{"compound": "Ca2AuSb", "space_group": "Fm-3m", "method": "QSGW with the vertex", "Eg (QSGW with vertex corrections) [eV]": 0.52, "minimum direct band gap from QSGW with vertex corrections [eV]": 0.52}
{"compound": "NaClO2", "space_group": "C2/c", "method": "GGA-PBE", "magnetic moment [μB per atom]": 0.00}
{"compound": "RaFeO3", "space_group": "C2/m", "method": "r2SCAN+U", "volume per atom [Å³/atom]": 14.3}
{"compound": "cubic RbSnI3", "method": "HSEsol", "magnetic moment [μB per atom]": 0.00}
{"compound": "Pr5Si3O9N3", "space_group": "P63/m", "method": "r²SCAN", "E_f [eV per atom]": -2.90}
{"compound": "ordered Cs0.5Na2.5As", "space_group": "Immm", "method": "r2SCAN+rVV10", "remark": "the crystal is unstable", "energy released on O2 uptake [eV per molecule]": 7.44}
{"compound": "beta-Fe2O(PO4)", "method": "r2SCAN+U", "site magnetic moment (max.) [Bohr magnetons]": 3.79, "magnetization [T]": 0.00, "ferromagnetic stabilization energy relative to the lowest competing magnetic order [meV per magnetic atom]": -58, "experiment": "Fe2O(PO4) (Pnma): ordered moment = 4.22 μB (for Fe, the larger of two iron sites, at 12.1 K)"}
{"compound": "Ni3Si", "space_group": "Fm-3m", "method": "r²SCAN", "magnetic moment [μB per atom]": 0.00}
{"compound": "Y2MnFe2Si5", "space_group": "P4/mnc", "method": "GGA-PBEsol", "site magnetic moment (max.) [Bohr magnetons]": 1.20, "magnetization [T]": 0.09, "absolute spin polarisation at the Fermi level [%]": 17, "ferromagnetic stabilization energy relative to the lowest competing magnetic order [meV per magnetic atom]": 8}
{"compound": "Ba3La2Fe3O12", "space_group": "P1", "method": "r2SCAN+U", "density [g/cm3]": 5.95, "decomposition energy (negative if stable) [meV/atom]": 67}
{"compound": "Pt2Te3", "space_group": "Pmmn", "method": "optB86b-vdW", "density [g/cm3]": 9.03, "decomposition energy (negative if stable) [meV/atom]": 237, "DOS at the Fermi level [per eV per atom]": 0.27}
{"compound": "Rb5NaSe3", "space_group": "Amm2", "method": "G0W0 with the Wannier-Mott model (from r2SCAN)", "lowest zero-momentum exciton energy EX (G0W0/BSE) [eV]": 3.37}
{"compound": "Y4Pd3Sb4", "space_group": "P-43m", "method": "GGA-PBE", "E_f [eV per atom]": -1.11}
{"compound": "PbTiSiO5", "space_group": "Fmmm", "method": "r²SCAN", "E_f [eV per atom]": -2.66}
{"compound": "BaCO3", "space_group": "R3m", "method": "r2SCAN0", "volume per atom [Å³/atom]": 14.9, "experiment": "BaCO3 (Pnma): volume = 15.23 Å³/atom (298 K, diffraction)"}
{"compound": "NaCuNiF6", "space_group": "P2_1", "method": "r2SCAN+U", "site magnetic moment (max.) [Bohr magnetons]": 1.54, "magnetization [T]": 0.00, "absolute spin polarisation at the Fermi level [%]": 100, "ferromagnetic stabilization energy relative to the lowest competing magnetic order [meV per magnetic atom]": -65}
{"compound": "Ca2AlNbO6", "space_group": "P21/c", "method": "r²SCAN", "E_f [eV per atom]": -3.29}
{"compound": "BeZrN2", "space_group": "Cm", "method": "GGA-PBE", "magnetic moment [μB per atom]": 0.00}
{"compound": "Cs2SnI2Br4", "space_group": "Imm2", "method": "DD-r2SCANH with spin-orbit coupling", "calculated bandgap [eV]": 2.16, "experiment": "Cs2SnI2Br4 (alloy, Fm-3m): optical gap = 1.63 eV (film, UV-vis-NIR absorption edge)"}
{"compound": "AlSi2O5(OH)", "space_group": "P1", "method": "r2SCAN+D4", "density [g/cm3]": 2.50, "decomposition energy (negative if stable) [meV/atom]": 60, "experiment": "AlSi2O5(OH) (pyrophyllite, P-1): density = 2.8 g/cm³ (specific gravity)"}
{"compound": "La2MnAlO6", "space_group": "C2/m", "method": "r2SCAN+U", "site magnetic moment (max.) [Bohr magnetons]": 3.30, "magnetization [T]": 0.00, "ferromagnetic stabilization energy relative to the lowest competing magnetic order [meV per magnetic atom]": -4}
{"compound": "Si3H(NH2)NCl7", "space_group": "P1", "method": "r2SCAN+D4", "E_f [eV per atom]": -1.12}
{"compound": "Li3V5O8", "space_group": "P1", "method": "r2SCAN+U", "E_f [eV per atom]": -2.40}
{"compound": "Ag3VS4", "space_group": "P-43m", "method": "G0W0 from r2SCAN, before the exciton", "calculated QP gap Eg (G₀W₀, no e–h interaction) [eV]": 1.81}